Calculated properties

full-Heusler LuPd2Sn; PBEsol; C44 48.66 GPa; isotropic Poisson ratio (VRH) 0.389; longitudinal sound velocity v_l (polycrystalline) 3.891 km/s; speed of sound (shear waves, polycrystal) 1.659 km/s; θ_D^el 212.4 K [measured: Debye temperature = 246 K (cubic L21 Heusler, ceramic, calorimetric, relaxation calorimetry)]
C [R-3m], at 4 GPa; rev-vdW-DF2 (remark: doubtful: the cell's symmetry or starting geometry may have kept it from a lower structure); C44 -293.9 GPa
B2 nickel monoaluminide [Pm-3m, No. 221]; PBE; C44 117.2 GPa; isotropic Poisson ratio (VRH) 0.304; longitudinal sound velocity v_l (polycrystalline) 6.588 km/s; speed of sound (shear waves, polycrystal) 3.496 km/s; θ_D^el 506.5 K [measured: C44 = 113 GPa (β2 (CsCl type), single crystal, 298 K), Poisson's ratio = 0.307]
MgZn2SSe2 [I-4m2, No. 119]; PET-OMAD-S (machine-learned potential); C44 27.42 GPa; isotropic Poisson ratio (VRH) 0.334; longitudinal sound velocity v_l (polycrystalline) 4.588 km/s; speed of sound (shear waves, polycrystal) 2.292 km/s; θ_D^el 271.5 K
rhombohedral KO3Nb [R3m, No. 160]; PET-OMAD-S (machine-learned potential); C44 33.57 GPa; isotropic Poisson ratio (VRH) 0.340; longitudinal sound velocity v_l (polycrystalline) 6.255 km/s; speed of sound (shear waves, polycrystal) 3.080 km/s; θ_D^el 439.4 K
full-Heusler LiIrGa2; PBEsol; C44 89.06 GPa; isotropic Poisson ratio (VRH) 0.359
W5Nb3 [R32, No. 155]; PET-OMat-S (machine-learned potential); C44 100.3 GPa; isotropic Poisson ratio (VRH) 0.362; longitudinal sound velocity v_l (polycrystalline) 4.752 km/s; speed of sound (shear waves, polycrystal) 2.210 km/s; θ_D^el 286.7 K
InBN2 [P-4m2, No. 115]; PET-OMat-S (machine-learned potential); C44 111.1 GPa; isotropic Poisson ratio (VRH) 0.275; longitudinal sound velocity v_l (polycrystalline) 7.360 km/s; speed of sound (shear waves, polycrystal) 4.100 km/s; θ_D^el 626.7 K
TiWCo6 [P-6m2, No. 187]; SevenNet-l3i5 (machine-learned potential); C44 63.96 GPa; isotropic Poisson ratio (VRH) 0.355; longitudinal sound velocity v_l (polycrystalline) 5.619 km/s; speed of sound (shear waves, polycrystal) 2.662 km/s; θ_D^el 393.6 K
ScInN2 [P-4m2, No. 115]; PET-MAD-S 1.6 (machine-learned potential); C44 70.77 GPa; isotropic Poisson ratio (VRH) 0.338; longitudinal sound velocity v_l (polycrystalline) 6.243 km/s; speed of sound (shear waves, polycrystal) 3.090 km/s; θ_D^el 417.6 K
indium nitride, at p = 4.5 GPa; PBEsol; C44 46.60 GPa; isotropic Poisson ratio (VRH) 0.350; longitudinal sound velocity v_l (polycrystalline) 5.616 km/s; speed of sound (shear waves, polycrystal) 2.699 km/s; θ_D^el 366.8 K [measured: InN (P63mc): C44 = 55 GPa (film, grazing-incidence inelastic x-ray scattering); InN (P63mc) at ambient pressure: Debye temperature = 660 K (298 K)]
magnesium germanium nitride [P3m1, No. 156], biaxial ε_∥ = +3%, (0001) plane; PBEsol; C44 60.85 GPa; strain energy 19.04 meV/atom; direction-averaged in-plane stress σ_ip (positive for tension) 8.202 GPa; isotropic Poisson ratio (VRH) 0.253; longitudinal sound velocity v_l (polycrystalline) 6.967 km/s; speed of sound (shear waves, polycrystal) 4.004 km/s